Computed values

rhombohedral Zr$_2$Hf$_2$C$_3$P (R-3m, No. 166)
functional: DFT-PBEsol
mean atomic volume: 13.7 Å^3/atom

HfTiFe2H2 (Amm2), +1.6% biaxial strain in the (001) plane
functional: DFT-PBE
mean atomic volume: 10.5 Å^3/atom

monoclinic AlGa$_2$PAs$_2$ (Pm, No. 6)
functional: r2SCAN+rVV10
mean atomic volume: 21.8 Å^3/atom

monoclinic niobium oxide Nb$_2$O$_5$ (P2/m, No. 10)
functional: DFT-PBE
mean atomic volume: 14.2 Å^3/atom
experiment: Nb2O5 (C2/c): volume = 11.91 Å³/atom (diffraction)

trigonal GePbCSn (P3m1, No. 156), +1.5% biaxial strain parallel to (0001)
functional: PET-OMat-S (machine-learned potential)
mean atomic volume: 25.2 Å^3/atom

VO2(B) (C2/m), +0.8% biaxial strain in the (001) plane
functional: DFT-PBE
mean atomic volume: 11.5 Å^3/atom
experiment: unstrained VO2 (C2/m): volume = 11.42 Å³/atom (diffraction)

cubic ordered Mg$_{0.75}$Zn$_{0.25}$O (Pm-3m, No. 221), ε_[110] = +1%, uniaxial
functional: PET-OMat-S (machine-learned potential)
mean atomic volume: 9.8 Å^3/atom

zinc-blende ZnS (F-43m, No. 216)
functional: PET-OMAD-S (machine-learned potential)
mean atomic volume: 19.2 Å^3/atom
experiment: volume = 19.84 Å³/atom (diffraction)

cubic intermetallic AgNi$_2$Al (F-43m, No. 216), P = 3 GPa
functional: DFT-PBE
mean atomic volume: 13.0 Å^3/atom

tetragonal ordered Mg$_{0.5}$Zn$_{0.5}$Te (P-4m2, No. 115)
functional: PBE+D3(BJ)
mean atomic volume: 31.0 Å^3/atom

MnP-type FeP (Pnma, No. 62), +2% biaxial strain parallel to (010)
functional: DFT-PBEsol
mean atomic volume: 11.2 Å^3/atom
experiment: unstrained FeP (Pnma): volume = 11.80 Å³/atom (diffraction)

trigonal TiPBr (P3m1, No. 156), -0.5% biaxial strain parallel to (0001)
functional: MACE-MPA-0+D3(BJ) (machine-learned potential)
mean atomic volume: 22.5 Å^3/atom

monoclinic ordered In$_{0.25}$Ga$_{0.75}$As (Cm, No. 8), +0.8% biaxial strain parallel to (100)
functional: DFT-PBE
mean atomic volume: 25.6 Å^3/atom

Pb3HfTi2O9 (P4/mmm)
functional: DFT-r2SCAN
mean atomic volume: 12.9 Å^3/atom

rhombohedral intermetallic Co$_2$Cu$_3$ (R-3m, No. 166), +1.5% biaxial strain parallel to (0001)
functional: EAM (force field)
mean atomic volume: 11.8 Å^3/atom

tetragonal lead zirconium hafnium oxide Pb$_3$ZrHf$_2$O$_9$ (P4/mmm, No. 123), P = 10 GPa
functional: PET-MAD-S 1.6 (machine-learned potential)
mean atomic volume: 13.5 Å^3/atom

Mg2SiO4 (P-3m1), +2% uniaxial strain along [0001]
functional: DFT (LDA)
mean atomic volume: 10.2 Å^3/atom
experiment: unstrained Mg2SiO4 (Pnma): volume = 10.37 Å³/atom (295 K, diffraction)

orthorhombic GeBi$_2$S$_2$Te$_2$ (Imm2, No. 44)
functional: PET-OMat-S (machine-learned potential)
mean atomic volume: 31.2 Å^3/atom

monoclinic palladium nickel germanide PdNiGe$_2$ (P2$_1$/m, No. 11), +3% biaxial strain parallel to (010)
functional: PET-OMAD-S (machine-learned potential)
mean atomic volume: 14.7 Å^3/atom

ZrTaN2 (P4/mmm)
functional: AM05
mean atomic volume: 11.0 Å^3/atom

Tl2PbSnI6 (P4/mmm)
functional: DFT-PBE
mean atomic volume: 49.9 Å^3/atom

cubic Si$_3$P$_4$ (I-43d, No. 220)
functional: PBE+D3(BJ)
mean atomic volume: 17.8 Å^3/atom

orthorhombic ordered InSe$_{0.125}$S$_{0.125}$Te$_{0.75}$ (Cmm2, No. 35), P = 1 GPa
functional: DFT-r2SCAN
mean atomic volume: 30.8 Å^3/atom

rhombohedral ordered Mg$_{0.5}$Zn$_{0.5}$O (R3m, No. 160)
functional: PBE+D4
mean atomic volume: 12.3 Å^3/atom